Computed values

[GGA-PBE] VReS4, sheet, on the lattice of MoReS4: mean NN distance = 2.369 Å, distance between the outermost atomic planes = 3.027 Å, mean bond length between the V site and its 6 nearest neighbours = 2.365 Å
[SevenNet-l3i5 (machine-learned potential)] NaMgSb in P4/nmm, -2.4% biaxial strain parallel to (001): strain-induced change in total energy = 5.163 meV atom⁻¹, average in-plane stress (tensile positive) = -1.287 GPa
[GGA-PBEsol] HfZrC2 in P4/mmm: N(E) within ~0.2 eV of EF = 0.143 states/eV per atom
[r²SCAN] AlInN2 in Cm, +1.5% biaxial strain parallel to (001): maximum first-shell bond length around indium = 2.191 Å
[RPBE] Ga4Al4P3As5 in Pm, +1.6% axial strain along [010] at fixed cross-section: calculated minimum direct band gap = 1.159 eV
[GGA-PBEsol] BaSrTa2O6 in Amm2, in the unit cell of BaSrRu2O6: N(E) within ~0.2 eV of EF = 0.273 states/eV per atom
[GGA-PBEsol] TaNbV2O10 in Pm, -2.4% biaxial strain parallel to (100): lowest zone-center optical phonon frequency (negative if imaginary) = 29.82 1/cm, average electronic part of the relative permittivity = 5.372, direction-averaged n(0) = 2.318
[GGA-PBEsol] K2TaNbO6 in P4/mmm, +1.2% shear strain between [100] and [001] (remark: doubtful): CBM effective mass = 0.39 m_0
[GGA-PBEsol] orthorhombic perovskite KNbO3, +0.75% shear, axes [100] and [010]: lowest zone-center optical phonon frequency (negative if imaginary) = -46.61 1/cm, average electronic part of the relative permittivity = 5.580, direction-averaged n(0) = 2.362 [measured: unstrained KNbO3 (Amm2): electronic permittivity 4.5 (single crystal, at 1060 nm, square of refractive index at 1.06 um), refractive index 2.2 (single crystal, at 633 nm)]
[GGA-PBE] Ge3SiO8 in C2, +0.8% biaxial strain in the (010) plane: atomic volume = 15.8 Å³/atom
[RPBE] anti-CdCl2-type Cs2O in R-3m (remark: doubtful: it relaxed to a cell whose proportions differ from the given one's by over 8%): atomic volume = 46.9 Å³/atom [measured: volume 33.10 Å³/atom (diffraction)]
[PET-OMAD-S (machine-learned potential)] C15 Pt2La in Fd-3m: atomic volume = 19.6 Å³/atom [measured: volume 19.43 Å³/atom (diffraction)]
[Vashishta (force field)] 3C-SiC, ε_[110] = -1.5%, uniaxial (remark: without LO-TO splitting): highest optical phonon frequency at Γ = 917 1/cm [measured: unstrained SiC (3C (zinc blende), F-43m): highest zone-centre phonon 797.5 cm⁻¹ (292 K, FTIR reflectance)]
[GGA-PBE] KNaLi2Se2 in P4mm, -1% biaxial strain parallel to (001): atomic volume = 22.8 Å³/atom
[GGA-PBEsol] Li2LaBiS4 in C2/m: mean bond length between the La site and its 6 nearest neighbours = 2.851 Å
[GFN1-xTB (tight binding)] WMoS2Se2 in P3m1, -3.6% biaxial strain in the (0001) plane (remark: doubtful: it relaxed to a cell whose proportions differ from the given one's by over 8%): calculated band gap = 0.00 eV [measured: WMoS2Se2 (alloy, P63/mmc): optical gap 1.74 eV (nanostructure, UV-Vis absorbance)]